Benchmark for Rb2PdCl4 (P4/mmm)

Lattice constant c: calculated: DFT (PBEsol) 4.311 Å; DFT (PBE) 4.445 Å | measured: 4.356 Å (single crystal, single-crystal X-ray diffraction); 4.34 Å (quoted from Marchée and van Rosmalen)
Lattice constant a: calculated: DFT (PBE) 7.349 Å; DFT (PBEsol) 7.144 Å | measured: 7.228 Å (quoted from Marchée and van Rosmalen)